Simulation summary

With DFT (PBE), we obtain for the (11-20) TiCrSb2 surface [P-3m1] (d_slab = 8.1 Å) a workfunction of 4.3 eV. Calculations on the (0 0 1) rock-salt lanthanum monoselenide surface [Fm-3m] (d_slab = 15.3 Å) with DFT (PBE) yield a workfunction of 2.5 eV. Calculations on a free-standing 2D crystal of Ta2PdS6 [C2/m] (1L nanosheet) with DFT (PBEsol) yield a workfunction of 5.6 eV. Calculations on a (110) thin film of indium arsenide (InAs) (approx. thickness 13 Å, N instead of the outermost As) with r2SCAN+D3(BJ)-ATM yield a workfunction of 4.7 eV. With DFT (PBE), we obtain for the (1 0 0) TiIrSi2 surface [Pmn2_1] (d_slab = 3.9 Å) a workfunction of 4.7 eV. With DFT (PBEsol), we obtain for the (11-20) SrMn2P2 surface [P-3m1] (d_slab = 3.8 Å) a workfunction of 3.4 eV. Calculations on the (110) surface of TaTe4 [P4/mcc] (13.8 Å film) with DFT-LDA yield a workfunction of 4.1 eV. Calculations on the (11-20) NbAlMo surface [P3m1] (d_slab = 9.0 Å) with DFT (PBEsol) yield a workfunction of 4.5 eV. With DFT (PBEsol), we obtain for the (1 0 0) W2MoSi6 surface [C2/m] (d_slab = 11.7 Å) a workfunction of 4.5 eV. Calculations on a free-standing 2D crystal of Zr2Ti2Te3Se5 with DFT (PBE) yield a workfunction of 5.0 eV. With DFT-LDA, we obtain for the (0 0 1) simple cubic germanium surface [Pm-3m] (d_slab = 10.8 Å) a workfunction of 4.3 eV. Experiment gives Ge (diamond, Fd-3m) a work function of 4.7 eV ((001) face, UPS). Calculations on niobium substituting for molybdenum (site 2 of 2) in a sheet of WMo2ReS8 (x_Nb = 25%) with DFT (PBE) yield a workfunction of 4.6 eV. Calculations on a (11-20) thin film of ThCd2 (roughly 8 angstroms thick) with DFT (r2SCAN) yield a workfunction of 4.0 eV. Calculations on the (100) surface of marcasite-type FeSe2 [Pnnm] (11.8 Å film) with SCAN yield a workfunction of 4.6 eV. Calculations on the (1 0 0) marcasite-type ruthenium diphosphide surface (d_slab = 10.2 Å) with DFT (PBE) yield a workfunction of 4.9 eV. With DFT (PBE), we obtain for a (111) thin film of diiridium phosphide (Ir2P) (roughly 10 angstroms thick) a workfunction of 5.0 eV. Calculations on the (0 0 1) PdNiGe surface [P4/nmm] (d_slab = 12.6 Å) with WC yield a workfunction of 4.3 eV. Calculations on the (0 0 1) IrCoSi2 surface [P2_1] (d_slab = 9.2 Å) with DFT (r2SCAN) yield a workfunction of 4.7 eV. With WC, we obtain for a (0001) thin film of cobalt (Co) (approx. thickness 14 Å, Rh instead of the outermost Co) a workfunction of 5.4 eV. Calculations on the (11-20) InAlN2 surface [R-3m] (d_slab = 7.7 Å) with DFT-LDA yield a workfunction of 4.7 eV. With DFT-LDA, we obtain for a free-standing 2D crystal of SnCuO2 [P4mm] (thickness of 3 layers) (remark: doubtful) a workfunction of 5.3 eV. With optB88-vdW, we obtain for the (0001) hcp zirconium surface (d_slab = 15.4 Å) a workfunction of 3.8 eV. When Zr (P63/mmc) is measured, the work function is 4.05 eV (thermionic). With r2SCAN+rVV10, we obtain for a free-standing 2D crystal of HfZrSe2Te2 [C2/m] (1L nanosheet) a workfunction of 5.1 eV. With DFT (PBEsol), we obtain for the (11-20) layered lithium cobalt oxide surface [R-3m] (d_slab = 4.2 Å) a workfunction of 4.4 eV. In experiments on LiCoO2 (R-3m), the work function is 4.36 eV (p-type). With DFT (PBEsol), we obtain for the (11-20) surface plane of molybdenum phosphide (MoP) [P-6m2] (d_slab = 14.6 Å) a workfunction of 4.6 eV. With DFT (PBE), we obtain for the (0001) surface of trigonal Te [P3221] (15.9 Å film) a workfunction of 4.7 eV. Experiment gives Te (P3121) a work function of 5 eV (photoelectric). Calculations on the (1 0 0) Mn2Al5 surface [P4/mbm] (d_slab = 13.2 Å) with DFT-LDA yield a workfunction of 4.1 eV. Calculations on the (0001) ZnAg3 surface [P6_3/mmc] (d_slab = 6.9 Å) with DFT (PBEsol) yield a workfunction of 4.6 eV. With DFT (PBE), we obtain for the (11-20) surface of HfZr [P-6m2] (6.3 Å film) a workfunction of 3.1 eV. With DFT-LDA, we obtain for the (001) surface of NbPS [Immm] (18.0 Å film) a workfunction of 5.4 eV. Calculations on the (0 0 1) TaAl12 surface [Im-3] (d_slab = 11.5 Å) with DFT (r2SCAN) yield a workfunction of 4.2 eV. Calculations on a free-standing 2D crystal of HfTeS2 with DFT (PBEsol) yield a workfunction of 4.6 eV.